InAlPAs (P3m1), neutral Al-on-P antisite (next to 3 Al and 1 In), 36-atom cell / DFT (PBEsol) (remark: doubtful: the moment doesn't fit the electron count, so bands are partly filled on this k-mesh) / calculated widest band gap in the vicinity of the Fermi level: 0.529 eV / calculated energy separation between the highest filled and lowest empty states: 0.000 eV
intermetallic Ag$_2$AuIn (F222, #22) / r2SCAN meta-GGA (remark: doubtful: it includes the strain energy of another functional's geometry) / Au$_3$In–Ag$_3$In mixing energy (I4/mmm endmembers as reference): -39.67 meV atom⁻¹
ordered Ge$_{0.5}$Si$_{0.5}$O$_2$ (C222$_1$, #20) / PBE0@PBE / calculated energy gap: 7.22 eV
PdHfO3 (R-3), (11-20) surface, 5.5 Å film / r2SCAN meta-GGA (remark: doubtful: the cells may differ in a second way, such as a distortion that only some of them made, so their differences needn't come from the stated change) / calculated E$_g$^dir: 1.356 eV
ordered Zn$_{0.5}$Cd$_{0.5}$Te (I-42d, #122), neutral Zn vacancy, supercell of 32 atoms / DFT (PBEsol) (remark: doubtful) / M$_{tot}$ per cell: 0.160 Bohr magnetons / largest local magnetic moment (spin contribution): 0.018 Bohr magnetons
LiPbOI (C2/m) / DFT (PBE) / E$_f$: -1.25 eV per atom
chalcopyrite GaP$_{0.5}$As$_{0.5}$ (I-42d, #122) / DFT (PBEsol) / average volume per atom: 21.3 Å^3/atom
gallium aluminum arsenide (GaAl$_2$As$_3$), slab cut parallel to the (100) plane, ~8 Å slab cut parallel to the {110} planes of the cubic parent structure / r2SCAN meta-GGA / ionization energy: 5.53 eV
lanthanum ruthenium phosphide (LaRu$_2$P$_2$) (I4/mmm, #139), (101) surface, 11.4 Å thin film / r2SCAN meta-GGA (remark: doubtful: it includes the strain energy of another functional's geometry) / surface energy per unit area: 1.60 J/m2
Hf3N4 (Fd-3m) / DFT (PBEsol) / E$_f$: -1.79 eV per atom
L12 Ni3Fe (Pm-3m) / EAM (force field) / average volume per atom: 11.1 Å^3/atom; vs measured: volume 11.14 Å³/atom (diffraction)
silver gallium oxide (P3m1, #156), (11-20) surface, 9.6 Å thin film / DFT (PBE) (remark: doubtful: the cells may differ in a second way, such as a distortion that only some of them made, so their differences needn't come from the stated change) / ionization energy: 6.00 eV
titanium tungsten nitride (TiWN$_2$) (P-6m2, #187), (11-20) surface, 7.1 Å thin film / DFT (PBE) / DOS within ~0.2 eV of E$_F$: 0.678 states/eV per atom
lithium palladium oxide (Li$_2$PdO$_2$) (Immm, #71), (010) surface, 5.7 Å thin film / DFT (PBEsol) / mean distance to the closest neighbouring atom: 1.926 angstrom / geometric slab thickness excluding atomic radii: 3.851 angstrom / shortest interatomic contact: 1.887 angstrom
Sc$_2$CSe (R3m, #160), (11-20) surface, 11.4 Å thin film / r2SCAN meta-GGA / surface energy per unit area: 0.18 J/m2
MgZn$_2$SeTe$_2$ (Imm2, #44), (010) surface, 8.6 Å thin film / HSE06@PBE / calculated E$_g$^dir: 2.343 eV
MoSeTe (Pnma, #62), freestanding sheet, 3-layer-thick film / rVV10 / ionization energy: 4.99 eV
Nb3Sn (Pm-3m), (111) surface, 4.8 Å film / DFT (PBE) (remark: doubtful: the k-mesh, or the interpolation on it, may be too coarse) / DOS within ~0.2 eV of E$_F$: 1.170 states/eV per atom
niobium molybdenum sulfide (NbMoS$_4$) (Cm, #8), freestanding sheet, 1 ML / DFT (PBE) / DOS within ~0.2 eV of E$_F$: 0.486 states/eV per atom
Pt4InSb (C2/m), (010) surface, 4.0 Å film / RPBE / calculated energy gap: 0.00 eV
InSc$_2$BN$_4$ (Cm, #8), (010) surface, 5.2 Å thin film / r2SCAN meta-GGA (remark: doubtful: the cells may differ in a second way, such as a distortion that only some of them made, so their differences needn't come from the stated change) / CBM depth below vacuum: 3.23 eV
Ga$_6$N$_3$P$_2$As (P1, #1), neutral Ga vacancy (site 5 of 6), relative to the pure elements, supercell of 24 atoms / DFT (PBEsol) / defect formation enthalpy ΔH$_f$: 2.66 eV
ordered Ta$_{0.25}$Nb$_{0.75}$N (P-6m2, #187), (11-20) surface, 7.4 Å thin film / r2SCAN meta-GGA / DOS within ~0.2 eV of E$_F$: 0.362 states/eV per atom
delta-MoN (P63mc), neutral B interstitial, 32-atom cell / DFT (PBE) / maximum host-atom displacement Δr$_{max}$: 0.245 angstrom